DFT results

Formula  Symmetry  Case  expt.  Theory  Remark  Result
cubic Au<sub>4</sub>NBr  P-43m, #215  -  -  r2SCAN+rVV10  -  bulk modulus 76 GPa
monoclinic CoNiGeSi  P2<sub>1</sub>, #4  +3% biaxial strain in the (010) plane, other dimensions held  -  GGA-PBE  -  density of electronic states g(E) within roughly 0.2 eV on either side of the Fermi level 0.490 states/eV per atom
zinc-blende aluminium phosphide  -  -  band gap = 2.5 eV (300 K)  GW (G0W0 from PBE)  -  calculated electronic band gap 2.36 eV
tetragonal Cd<sub>6</sub>S<sub>3</sub>Se<sub>2</sub>Te  P4/mmm, #123  at 4 GPa  -  PBE+D3(BJ)  -  volume per atom 21.4 A^3/atom
tetragonal Ru<sub>6</sub>GeSi  P4/mmm, #123  -  -  GGA-PBE  -  a-axis length 3.834 Å; c 7.515 Å; density ρ 10.63 g/cm^3; mean nearest-neighbour distance 2.665 Å
wurtzite beryllium telluride  P6<sub>3</sub>mc, #186  -  BeTe (zinc blende, F-43m): band gap = 2.8 eV (300 K, indirect, optical reflection)  GW (G0W0 from PBE)  -  calculated electronic band gap 3.12 eV
trigonal Sn<sub>2</sub>Si<sub>4</sub>CGe<sub>5</sub>  P3m1, #156  -  -  GGA-PBE  -  a-axis length 3.969 Å; c 19.69 Å; density ρ 4.482 g/cm^3; mean nearest-neighbour distance 2.347 Å
tetragonal GeScSbTe<sub>4</sub>  I-4m2, #119  -  -  PET-MAD-S 1.6 (machine-learned potential)  -  E<sub>f</sub> -0.46 eV per atom
rhombohedral AuCrS₂  #166  -  -  PW91  -  net spin moment 0.00 μ_B/atom
monoclinic MnFe<sub>2</sub>Pt<sub>3</sub>  P2/m, #10  -  -  DFT-LDA  -  calculated electronic band gap 0.00 eV
orthorhombic Ni<sub>2</sub>GeSi  Pmc2<sub>1</sub>, #26  +2% biaxial strain in the (010) plane  -  GGA-PBEsol  -  maximum distance from Ge to its first-shell neighbors 2.447 Å; perpendicular strain ε<sub>⊥</sub> along the (010) normal -2.251 %
alpha-LiH2N  I-4  -  a = 5.034, c = 10.256 Å (tetragonal), density = 1.178 g/cm³ (tetragonal)  GGA-PBEsol  -  a-axis length 4.904 Å; c 10.24 Å; density ρ 1.239 g/cm^3; mean nearest-neighbour distance 1.295 Å; shortest H nearest-neighbour distance 1.036 Å; maximum distance from H to its first-shell neighbors 1.038 Å
trigonal elemental selenium  P3<sub>1</sub>21, #152  +1.5% biaxial strain in the (0001) plane, other dimensions held  unstrained Se (P3221): smallest direct gap = 1.95 eV (at an unstated temperature)  HSE  -  calculated minimum direct energy gap 1.271 eV
Mg6Ni16As7  Fm-3m  -  a = 11.479 Å (single crystal, single-crystal X-ray diffraction)  GGA-PBE  -  a-axis length 11.53 Å
tetragonal NaLaHf<sub>2</sub>O<sub>6</sub>  P4/mmm, #123  -  -  SevenNet-0 (machine-learned potential)  -  single-crystal elastic constant C44 61.46 GPa; isotropic Poisson ratio (VRH) 0.299; polycrystalline longitudinal sound velocity 6.128 km s⁻¹; polycrystalline shear wave velocity 3.283 km s⁻¹; elastic-constant Debye temperature T<sub>D</sub> 454.4 K
rhombohedral Hf<sub>3</sub>Zr<sub>2</sub>N<sub>5</sub>  R-3m, #166  -  -  PET-MAD-S 1.6 (machine-learned potential)  -  volume per atom 11.8 A^3/atom
delta-tungsten mononitride  -  +3.6% uniaxial strain along [1-100], other dimensions held  -  GGA-PBE  -  mean nearest-neighbour distance 2.218 Å; shortest N nearest-neighbour distance 2.218 Å; maximum distance from N to its first-shell neighbors 2.249 Å
trigonal SbTaAs<sub>2</sub>Cl<sub>2</sub>  P3m1, #156  -  -  r²SCAN  -  density of electronic states g(E) within roughly 0.2 eV on either side of the Fermi level 0.745 states/eV per atom
orthorhombic ScSbSeTe<sub>2</sub>  Imm2, #44  -  -  GGA-PBEsol  -  density ρ 6.090 g/cm^3; mean nearest-neighbour distance 2.884 Å; a-axis length 4.081 Å; cell parameter along the b axis 5.977 Å; c 22.40 Å; average nearest-neighbor distance at the 6-coordinate Sc site 2.945 Å
hexagonal YCo<sub>2</sub>Si  P6<sub>3</sub>/mmc, #194  -  -  GGA-PBE  -  a-axis length 5.201 Å; c 14.80 Å
GaAlSb2  R3m  -1.2% biaxial strain in the (0001) plane  -  PET-OMAD-S (machine-learned potential)  -  elastic strain energy 2.857 meV atom⁻¹; average in-plane stress (tensile positive) -1.359 GPa
monoclinic Hf<sub>3</sub>Ge<sub>2</sub>SiN<sub>8</sub>  Pm, #6  -  -  DFT-LDA  -  calculated minimum direct energy gap 2.086 eV
IrAg3  Cmmm  at 4 GPa  -  r²SCAN  -  volume per atom 16.0 A^3/atom
In4GaSb5  R3m  at 3 GPa  -  GGA-PBE  doubtful  density of electronic states g(E) within roughly 0.2 eV on either side of the Fermi level 0.025 states/eV per atom